DFT results

1. D1a MoNi4: PET-OMAD-S (machine-learned potential) atomic volume 11 Å^3/atom; vs expt.: volume = 11.66 Å³/atom (diffraction)
2. Co2Ga2Ge (cobalt gallium germanide) (space group P-3m1), biaxial ε_∥ = -1%, (0001) plane: r2SCAN atomic volume 13 Å^3/atom
3. MgCuGaTe3 (magnesium copper gallium telluride) (space group Cm): PET-OMat-S+D3(BJ) (machine-learned potential) atomic volume 29 Å^3/atom
4. Al3PAs2 (space group Immm): r2SCAN atomic volume 17 Å^3/atom
5. Ni2RuTaO6 (nickel ruthenium tantalum oxide) (space group R3): PET-OMat-S (machine-learned potential) atomic volume 11 Å^3/atom
6. NaCuSe (sodium copper selenide) (space group Cmme): AM05 atomic volume 25 Å^3/atom; vs expt.: NaCuSe (P4/nmm): volume = 19.11 Å³/atom (diffraction)
7. RbKZnSe (rubidium potassium zinc selenide) (space group F-43m): PBEsol atomic volume 31 Å^3/atom
8. Mn2Cl2BrI (space group R3m), +1% uniaxial strain along [0001]: rev-vdW-DF2 atomic volume 26 Å^3/atom
9. TiPtSi (titanium platinum silicide) (space group P-62m): r2SCAN atomic volume 15 Å^3/atom
10. TaNb2MoAs4 (space group Pmm2): PBEsol atomic volume 17 Å^3/atom
11. Mo4Au3O12 (space group Im-3): PBEsol atomic volume 12 Å^3/atom
12. ZnAs2Te (space group R3m), +1% biaxial strain in the (0001) plane: LDA atomic volume 25 Å^3/atom